Computed values

crystal, space group, case, theory, remark, result, experimental value
NbTa2TiC4, "C2/m, No. 12", +2% [100] uniaxial strain, DFT (PBEsol), -, mean atomic volume 10.8 Å^3/atom, -
GaPO4, I-4, +1.2% uniaxial strain along [110], DFT (LDA), -, calculated electronic band gap 4.77 eV, unstrained GaPO4 (P3121): band gap 7.1 eV
In4Ag2LiNaS8, "C2, No. 5", +1.5% biaxial strain parallel to (001), DFT (PBEsol), -, maximum distance from In to its first-shell neighbors 2.502 Å; perpendicular strain ε_⊥ along the (001) normal -1.520 %, -
PtNi, "P3m1, No. 156", FM state, revPBE, -, formation enthalpy -0.04 eV per atom, "PtNi (P4/mmm): formation enthalpy -19 kJ/mol, or -0.096 eV/atom (298 K, calorimetry)"
MgNiFe4O8, R3m, -2.4% biaxial strain in the (0001) plane, DFT (PBEsol), "not the ground state; doubtful: the cells may be in different spin or electronic states, so their differences needn't come from the stated change", mean atomic volume 9.4 Å^3/atom, -
Ti2Zr2HfN5, "I4/mmm, No. 139", "(110) biaxial strain, ε_∥ = +2.4%, ε_⊥ = 0", DFT (PBE), -, density of states within about 0.2 eV of the Fermi energy 0.435 states/eV per atom; E_strained − E_unstrained 23.14 meV per atom; average in-plane stress (tensile positive) 13.13 GPa, -
GeSb, Pm-3m, -, PET-OMAD-S (machine-learned potential), -, formation enthalpy 0.27 eV per atom, -
ZnHgS2, "P63mc, No. 186", +2.4% axial strain along [11-20] at fixed cross-section, DFT (r2SCAN), -, average nearest-neighbour interatomic distance 2.403 Å; shortest center-to-vertex distance in the Zn coordination polyhedron 2.332 Å; maximum distance from Zn to its first-shell neighbors 2.428 Å, -
KCs3BrICl2, P4/mmm, +4.5% shear strain between [001] and [100], HSE06@PBE, -, calculated electronic band gap 5.12 eV, -
Mn3GeC, "Pm-3m, No. 221", -, revTPSS, -, magnetization M 0.57 Bohr magnetons per atom, -
TiZr2HfN4, "Pmm2, No. 25", +1% biaxial strain parallel to (001), DFT (r2SCAN), -, mean atomic volume 11.5 Å^3/atom, -
InGa2N3, "R3, No. 146", -0.8% [0001] uniaxial strain, mBJ, -, calculated electronic band gap 2.01 eV, -
MgCuAl2, Cmcm, +2.25% shear strain between [100] and [010], DFT (PBE), -, density of states within about 0.2 eV of the Fermi energy 0.275 states/eV per atom; E_strained − E_unstrained 0.924 meV per atom; shear stress 0.772 GPa, -
Nb8As3P5, "Cm, No. 8", -, DFT (r2SCAN), -, mean atomic volume 16.6 Å^3/atom, -
HfZr3O8, "Pmm2, No. 25", +1% [001] uniaxial strain, rSCAN, -, calculated E_g^dir 4.781 eV, -
Al2ZnNi2Fe, "Pm, No. 6", -, DFT (PBE), -, density of states within about 0.4 eV of the Fermi energy 0.610 states/eV per atom; spin polarisation in the vicinity of the Fermi level -11.93 %; largest local spin magnetic moment μ_spin 0.780 μ_B, -
RuPdSn8, I-4c2, -, vdW-DF-cx, -, formation enthalpy -0.18 eV per atom, -
V3TiO6, "R3, No. 146", -0.5% biaxial strain parallel to (0001), DFT (PBEsol), -, perpendicular strain ε_⊥ along the (0001) normal 0.547 %, -
AlLaSi, "I41md, No. 109", +2.4% biaxial strain parallel to (001), DFT (LDA), -, average in-plane stress (tensile positive) 3.407 GPa, -
CoRu, "P3m1, No. 156", -, WC, -, density of states within about 0.2 eV of the Fermi energy 1.008 states/eV per atom; spin polarisation in the vicinity of the Fermi level -10.73 %; largest local spin magnetic moment μ_spin 1.389 μ_B, -
Y2GaInN4, "Pm, No. 6", -, DFT (PBEsol), -, mean atomic volume 15.5 Å^3/atom, -
MoMg2N2I, "P-6m2, No. 187", -, DFT (PBEsol), -, mean atomic volume 15.3 Å^3/atom, -
rock-salt NdS, -, -1.2% [001] uniaxial strain, CHGNet 0.3.0 (machine-learned potential), -, lowest zone-centre optic mode frequency (negative when imaginary) 188.1 cm-1, -
Ti3SrCa2O9, "Amm2, No. 38", -4.5% [100] uniaxial strain, DFT (PBEsol), -, calculated E_g^dir 2.828 eV, -
InSc4Y3N8, "Pmmm, No. 47", -, PET-OMat-S (machine-learned potential), without LO-TO splitting, highest-frequency Γ mode without LO–TO splitting 634 cm-1, -
MnRu6Al, P4/mmm, -, PET-OMat-S (machine-learned potential), -, lowest zone-centre optic mode frequency (negative when imaginary) 80.25 cm-1, -
TlCuZrN2, P-4m2, -, DFT (PBEsol), -, mass density 7.292 g/cm³; average nearest-neighbour interatomic distance 2.259 Å; a-axis length 3.801 Å; lattice parameter c 6.101 Å; mean distance d_avg of the 4 nearest atoms from the Zr site 2.109 Å, -
NbTaLi2O6, "R3, No. 146", -, GW (G₀W₀@PBE), -, calculated E_g^dir 5.087 eV, -
WSO6, -, sheet, DFT (PBEsol), -, density of states within about 0.2 eV of the Fermi energy 0.223 states/eV per atom, -
Al2GaScN4, "P4/mmm, No. 123", -, SevenNet-0 (machine-learned potential), -, mean atomic volume 9.6 Å^3/atom, -
Cu2GaInSe4, I-4, +1.2% biaxial strain in the (001) plane, DFT (r2SCAN), doubtful: it includes the strain energy of another functional's geometry, E_strained − E_unstrained -0.160 meV per atom, -
ZnPbTe2, "P63mc, No. 186", -, DFT (PBE), -, calculated E_g^dir 0.936 eV, -